formula	symmetry	case	method	remark	calculated bandgap energy [eV]	lab value
InGaAl2Sb4	P222	+3.38% shear strain between [010] and [100]	r²SCAN+D3(BJ)	-	0.0	-
C$_4$H$_5$N$_3$O$_2$	P1	external pressure of 1.5 GPa	RS-DDH	-	4.4	-
Te$_4$As$_3$PSe$_2$	Cm	keeping the Te$_4$As$_3$PS$_2$ lattice	r²SCAN-L	-	0.4	-
Pb$_3$STe$_2$	P3m1	-	HSE06	-	1.2	-
In$_2$Lu$_2$La$_2$O	I4/mmm	-	PBEsol	-	0.0	-
Sn2SeTe	Cm	-	B3LYP	-	1.2	-
Ga3Al4P6Sb	R3m	-	r2SCAN	-	0.2	-
Fe$_5$Si	P$\bar{6}$2m	+1% biaxial strain parallel to (0001)	BLYP	-	0.0	-
Cd$_2$GeSiN$_4$	I$\bar{4}$2m	-1.5% biaxial strain parallel to (001)	HSE06	-	1.7	-
Co$_3$CeB$_2$	P6/mmm	+1% biaxial strain parallel to (0001)	LAK	-	0.0	unstrained Co3CeB2 (P6/mmm): band gap 0 eV (a metal, no gap)
HgSn$_4$PbSe$_6$	P2/m	+3% biaxial strain parallel to (010)	HSE06	-	0.0	-
CdCa$_3$O	Pm$\bar{3}$m	-	HSE06	-	0.0	-
Ga$_4$Pt$_2$CoCa	R$\bar{3}$m	-	MS-B86bl	-	0.0	-
C$_{16}$H$_{10}$ZnN$_4$S$_4$	C2	+1% biaxial strain parallel to (010)	DD-r²SCANH	-	4.8	-
AlCu$_2$Pd$_4$Y	R$\bar{3}$m	-	HSE06	-	0.0	-
In$_2$Ba$_3$As$_2$P$_2$	Cm	-	GW (G₀W₀@r²SCAN)	-	0.7	-
Ni$_4$ZrSb	F$\bar{4}$3m	+2.4% (001) biaxial strain, out-of-plane dimension fixed	HSE03	-	0.0	-
PdTi	P4/nmm	keeping the TiAg lattice	OFR2	-	0.0	-
Al$_4$Mn$_2$Sc	I4/mmm	-	PBEsol	-	0.0	-
W3Mo5	Imm2	-	HSE06	-	0.0	-
InSeCl$_7$	P1	external pressure of 1 GPa	TM	-	3.1	-
Bi$_2$NiNb$_6$	P$\bar{6}$2m	keeping the Mn$_6$NiBi$_2$ lattice	r2SCAN	-	0.0	-
C$_{16}$H$_{15}$	P$\bar{1}$	external pressure of 1.5 GPa	DD-RSH-CAM	-	2.3	-
Ni$_2$MgO$_4$	Cmcm	-	PBEsol+DMFT	-	0.0	-
ScLaGeN$_2$O$_2$	P3m1	-	HSE06	-	2.6	-
Al$_2$In$_4$P$_3$As$_3$	P3m1	-	SCAN	-	1.0	-
WNi2	C2/m	-	PBEsol	-	0.0	-
C₆H₁₈AlCl₃N₂	Pnma, #62	uniaxial [100] strain of +2%	B1WC	-	7.3	-
Sr2NCl	Fd-3m	-	vdW-DF-cx	-	1.5	-
TaTiSi4	P2/c	-1.5% biaxial strain in the (100) plane	HSE06	-	0.0	-
SnCdN$_2$	I4$_1$/amd	-	r2SCAN	-	0.0	-
β-HgS	-	-	B3LYP	doubtful: the run may have ended in a false, metastable or unconverged electronic or spin state	0.0	HgS (F-43m): optical gap 0.54 eV (film, absorption edge from transmission and reflection)